cubic RuSeTe in P213, no. 198, (001) facet, t_film = 12.3 Å; LAK (remark: doubtful: it includes the strain energy of another functional's geometry); surface energy 0.73 J/m2
monoclinic Ga6Te3S2 in C2/m, no. 12; PBEsol; volume 21.7 Å³/atom
triclinic SnPtTe2S2 in P-1, no. 2; rev-vdW-DF2; energy of formation -0.34 eV/atom
W3Ni2N in P4132, O substituting for N, 1 in 4; r2SCAN; density of states within about 0.4 eV of the Fermi level 0.498 states/eV per atom
monoclinic Ca2VMnO7 in Cm, no. 8, neutral O vacancy defect (site 4 of 5), 33-atom simulation cell, with respect to the elemental phases; HSE06; defect formation energy 0.89 eV
monoclinic ordered Cd0.125Hg0.125Zn0.75Te0.875Se0.125 in Cm, no. 8; MACE-MPA-0 (machine-learned potential); transverse speed of sound in a polycrystal 1.805 km/s; elastic Debye temperature 192.1 K
Ir3PtAl4 in P4/mmm, neutral Al-on-Pt antisite, 32-atom cell; PBEsol; density of states within about 0.4 eV of the Fermi level 0.237 states/eV per atom
monoclinic MnGeO3; optB88-vdW (remark: not the ground state); largest spin moment on one atom 4.537 μB; vs lab value: ordered moment = 4.29 μB (for Mn, 4 K, neutron powder diffraction)
trigonal SrAu2AgZn2 in P-3m1, no. 164; r2SCAN+D3(BJ)-ATM (remark: doubtful); density of states within about 0.4 eV of the Fermi level 0.386 states/eV per atom
tetragonal BeCN2 in I-42d, no. 122, (110) facet, t_film = 13.6 Å; HSEsol; ionization energy 7.42 eV
monoclinic ordered Ba0.25Sr0.25Ca0.5ZnSn in C2/m, no. 12; PBEsol; volume 25.8 Å³/atom
rhombohedral KLi6BiO6 in R-3m, no. 166; DD-RSH-CAM (remark: doubtful); calculated widest gap near the Fermi level 4.583 eV
orthorhombic V3Rh5 in Amm2, no. 38, neutral vanadium antisite on the Rh site (site 3 of 3), Rh-rich environment, 32 atoms per supercell; optB88-vdW (remark: doubtful: it includes the strain energy of another functional's geometry); defect formation energy 1.83 eV
Rh2Pd3, (0001) film, about 11 Å thick ({111} on the underlying cubic axes), with Ru for the outermost Rh; r2SCAN; calculated band gap 0.00 eV
β-Ti3Au, substitutional Nb impurity at the Au site, 1/8 substitution; LDA; density of states within about 0.4 eV of the Fermi level 1.268 states/eV per atom
trigonal TlNO2 in P3121, no. 152; PBEsol; calculated band gap 1.29 eV
rhombohedral ordered Cs0.5Rb0.5TcF6 in R-3m, no. 166; r2SCAN; density 3.913 g/cm³; mean distance to the nearest neighbour 2.018 Å; lattice constant a 7.815 Å; mean distance from Cs to its 12 nearest neighbours 3.142 Å
cubic La6Pd13Zn4 in Im-3m, no. 229, substitutional In impurity at the Pd site (6-fold site), 1/26 substitution; HISS; density of states within about 0.4 eV of the Fermi level 0.287 states/eV per atom
tetragonal Zr6Ru2LiZn3 in I4mm, no. 107; r2SCAN; bulk modulus 122 GPa
Ti6Ta2Mo in P-3, (0001) surface, 11.2 Å film; HSE06; calculated band gap 0.00 eV
Rb3Na2AuSb2 in R-3m, (11-20) surface, 11.5 Å film; HISS; calculated smallest direct gap 1.134 eV
tetragonal CsKS in P4/nmm, no. 129, (100) facet, t_film = 10.1 Å; PET-MAD-S 1.6+D3(BJ) (machine-learned potential); surface energy 0.35 J/m2
tetragonal Cu3AsSe4 in I-42m, no. 121, substitutional Cr impurity at the As site, 1/4 substitution; HISS; net spin moment of the cell 1.687 μB; largest spin moment on one atom 3.046 μB
monoclinic Y5IrRhO12 in C2, no. 5; r2SCAN; largest spin moment on one atom 0.905 μB
monoclinic MgIrP in P21/c, no. 14, (010) facet, t_film = 10.3 Å; r2SCAN; work function 4.44 eV
ThNAt in P4/nmm, sheet, 2 layers; r2SCAN+D3(BJ); mean distance to the nearest neighbour 2.770 Å; height between the outermost atoms 16.16 Å; mean spacing of the layers 9.691 Å
triclinic AgBSe2 in P-1, no. 2, isolated sheet, 2-layer; HSE06+D3; calculated band gap 2.24 eV
CaMnFeSi2 in I-4m2, (100) surface, 3.8 Å film; HISS (remark: doubtful); work function 3.45 eV
tetragonal MgHf4N5 in I4/m, no. 87, neutral Hf vacancy defect, 30-atom simulation cell, with respect to the elemental phases; PET-OMAD-S (machine-learned potential); defect formation energy 3.09 eV
orthorhombic TaW2Mo in Imm2, no. 44, (010) facet, t_film = 4.5 Å; MACE-MPA-0 (machine-learned potential); surface energy 2.92 J/m2
PaCl4 in I41/amd; HSE06; largest spin moment on one atom 0.909 μB
monoclinic Mg3SSe2 in Cc, no. 9; PBEsol (remark: without LO-TO splitting); top optical phonon 330 cm-1